HSE06@PBE run on ordered Si0.5Ge0.5 [P3m1] finished: calculated bandgap = 0.95 eV [expt.: Si0.5Ge0.5 (alloy, amorphous): optical gap = 1.45 eV (film, hydrogenated a-Si,Ge:H, about 50 at.% Ge, glow discharge, Tauc plot)]
GFN1-xTB (tight binding) run on ordered Hf0.25Zr0.25Ti0.5Se2 [Pmm2], -2% equibiaxial strain in (001) (remark: doubtful: it relaxed to a cell whose proportions differ from the given one's by over 8%) finished: calculated bandgap = 0.00 eV
GFN1-xTB (tight binding) run on h-boron nitride [P6_3/mmc], +1.5% equibiaxial strain in (0001) finished: calculated bandgap = 3.21 eV [expt.: unstrained BN (hexagonal, P63/mmc): band gap = 6.5 eV (approximate value)]
DFT-PBEsol run on SC16 GaAs [Pa-3], +1.5% biaxial strain in the (111) plane finished: calculated bandgap = 0.00 eV [expt.: unstrained GaAs (zincblende, F-43m): band gap = 1.43 eV]
PBE+D3(BJ) run on Na3N [P6/mmm], +3.38% shear strain between [0001] and [1-100] (remark: doubtful: the cell isn't fully relaxed) finished: calculated bandgap = 0.00 eV
DFT (LDA) run on AgLiSe [P4/nmm], +2% equibiaxial strain in (001) finished: calculated bandgap = 0.00 eV
DFT-PBEsol run on CMo2N3Ta2 [C2/m] finished: calculated bandgap = 0.00 eV
PBEsol+D3 run on ordered Mg0.5Zn0.5Cu3 [P4/mmm], +1.6% equibiaxial strain in (110) finished: calculated bandgap = 0.00 eV
GLLB-SC run on Tl2ClI [Amm2], -1.5% uniaxial strain along [100] finished: calculated bandgap = 2.74 eV
DFT-PBE run on AgCuIn2Se4 [Fmm2] finished: calculated bandgap = 0.00 eV [expt.: AgCuIn2Se4 (alloy, I-42d): band gap = 1.14 eV (film, optical absorption)]
DFT (LDA) run on ordered ZnS0.5Se0.5 [R3m], uniaxially strained by +1.5% along [1-100] finished: calculated bandgap = 1.08 eV
DFT-PBEsol run on YCuSe2 [P21/c], +3% biaxial strain in the (100) plane, other dimensions held finished: calculated bandgap = 0.68 eV